AlGeSe3 (space group #162) / r2SCAN / V/N 24.7 Å³/atom
Ra2Sn (space group #62) / r2SCAN / V/N 48.7 Å³/atom
HgCd2Te3 (space group #9) / r2SCAN+rVV10 / V/N 34.7 Å³/atom
Ta2S (space group #129) / optB86b-vdW / V/N 16.8 Å³/atom; vs expt.: Ta2S (Pbcm): volume 17.35 Å³/atom (diffraction)
beta-PtO2 / r2SCAN+rVV10 / V/N 10.6 Å³/atom
Cu2HgIn2S5 (space group #8) / r2SCAN / V/N 22.1 Å³/atom
Ge23O44(CO4) (space group #5) / r2SCANh / V/N 13.2 Å³/atom
NiAs-type ScTe / r2SCAN+rVV10 / V/N 25.3 Å³/atom
BaLaCuTe3 (space group #62) / r2SCAN / V/N 34.0 Å³/atom; vs expt.: volume 32.60 Å³/atom (diffraction)
Cr2MoO6 (space group #136) / r2SCAN / V/N 10.2 Å³/atom
Al2V2O7 (space group #15) / r2SCAN+U / V/N 11.4 Å³/atom
KGd2CuS4 (space group Cmcm) / r2SCAN / V/N 23.3 Å³/atom
ordered Cu2CdGe0.125Si0.875Se3S (space group #8) / r2SCANh / V/N 21.6 Å³/atom
BaMn8O16 (space group P2/c) / r2SCAN+U / V/N 11.2 Å³/atom
Y4CoTe (space group #11) / r2SCAN+rVV10 / V/N 27.1 Å³/atom
Sc3Zn2Al (space group Cmmm) / r2SCAN / V/N 18.8 Å³/atom
Tc2FeSi (space group #225) / r2SCAN / V/N 12.8 Å³/atom
Ba15CaHf16O48 (space group Cm) / r2SCAN0 / V/N 14.4 Å³/atom
Eu2CuH6 (space group #225) / r2SCAN / V/N 10.5 Å³/atom
LaPdIn5 (space group #123) / r2SCAN / V/N 24.7 Å³/atom
AgGaP2Se6 (space group #61) / r2SCAN+rVV10 / V/N 25.7 Å³/atom; vs expt.: volume 25.56 Å³/atom (diffraction)
D019 WIr3 / r2SCAN+rVV10 / V/N 14.3 Å³/atom; vs expt.: volume 14.35 Å³/atom (diffraction)
Hf5O2N5 (space group C2/m) / r2SCAN / V/N 11.6 Å³/atom
La6Zn2O10(O2) (space group #8) / r2SCAN / V/N 16.2 Å³/atom
TiTa6W5 (space group Immm) / r2SCAN / V/N 16.9 Å³/atom
Pb4Bi2Se7 (space group #166) / r2SCAN+rVV10 / V/N 29.0 Å³/atom
MgGeBr4 (space group #10) / r2SCAN+rVV10 / V/N 27.9 Å³/atom
Mg3NiO4 (space group #221) / r2SCAN+U / V/N 9.3 Å³/atom
La3Zr5N8 (space group #166) / r2SCAN / V/N 14.0 Å³/atom
ordered BeSe0.5S0.5 (space group #115) / r2SCAN / V/N 15.8 Å³/atom
CaAl2Se2S2 (space group #66) / HSE06 / V/N 23.7 Å³/atom
GdSb (space group #225) / r2SCAN+rVV10 / V/N 30.3 Å³/atom; vs expt.: volume 30.04 Å³/atom (diffraction)